How well do first-principles methods describe C8H12I2Se (C2/c)?

### Volume
| source | value | notes |
|---|---|---|
| lab | 11.67 Å³/atom | 143 K, diffraction |
| r2SCAN+rVV10 | 11.44 Å³/atom | calculated |